Calculated properties

r²SCAN predicts that the cobalt molybdenum silicide Co₅MoSi₄ (#123) has a magnetic moment per atom of 0.42 μB per atom.
SOGGA predicts that Ga6P5As (P31m) (remark: doubtful: it includes the strain energy of another functional's geometry) has an enthalpy of formation of -0.34 eV atom⁻¹.
r²SCAN gives Sr₄Ag₃AuBi₄ intermetallic (#215) an average volume per atom of 30.5 Å³ per atom.
HSE predicts that a Ti substitutional on vanadium (site 2 of 4) in Nb₃V₈Al intermetallic (#156) (1 out of 24) (remark: doubtful: the cell isn't fully relaxed) has an electronic DOS in a window of about ±0.4 eV centered on the Fermi energy of 0.800 states/eV per atom.
GGA-PBEsol gives Hf2WTiC4 (R3m) an electronic DOS in a window of about ±0.2 eV centered on the Fermi energy of 0.251 states/eV per atom, a polycrystalline shear modulus in the Voigt-Reuss-Hill approximation of 204.7 GPa, a modulus of elasticity (Hill average) of 495.5 GPa, a C11 of 549.8 GPa, a C12 of 130.0 GPa and a C13 of 170.4 GPa.
HSE03 predicts that Zr substituting for Hf in Ti2HfCN2 (P-3m1) (25% Zr) has an electronic DOS in a window of about ±0.4 eV centered on the Fermi energy of 0.279 states/eV per atom.
r²SCAN gives MgCN₂ (#166) an a of 13.06 Å and a unit-cell parameter c of 14.12 Å. In experiments on it, a = 3.273, c = 14.128 Å (powder X-ray diffraction).
r²SCAN predicts that the (001) face of iron titanium oxide FeTi₂O₅ (#63) (5.0-Å-thick slab) has a conduction band minimum below the vacuum level of 3.15 eV.
r²SCAN gives the titanium arsenide Ti₃As (#82) an a of 10.16 Å and a unit-cell parameter c of 5.073 Å.
GGA-PBEsol gives HgCd₂ intermetallic (#139) an electronic DOS in a window of about ±0.2 eV centered on the Fermi energy of 0.276 states/eV per atom and a mean Fermi velocity ⟨vF⟩ of 13.12 10⁵ m/s.
r²SCAN predicts that the (101) face of tetragonal Ag₂CdI₄ (#121) (11.3-Å-thick slab) has a calculated smallest direct gap of 2.662 eV.
PET-OMat-S (machine-learned potential) gives a Cd substitutional on Zn in strontium zinc sulfide Sr₂ZnS₃ (#62) (1 out of 8) a substitutional energy of 0.54 eV.
r²SCAN predicts that NbV2Ga2 (C2/m) has a shortest interatomic distance of 2.636 Å.
SOGGA predicts that Mg₃LaY₂Zn₆In₃ (#5) (remark: doubtful: it includes the strain energy of another functional's geometry) has an enthalpy of formation of -0.30 eV atom⁻¹.
HISS gives the (100) face of ordered InP₀.₅As₀.₅ (#31) (10.6-Å-thick slab) a calculated smallest direct gap of 1.790 eV.
GGA-PBEsol predicts that a (001) film of ScNbGe (about 7 Å thick (on the ordered crystal's own axes), with As for the outermost Sc) has an electronic DOS in a window of about ±0.2 eV centered on the Fermi energy of 0.324 states/eV per atom.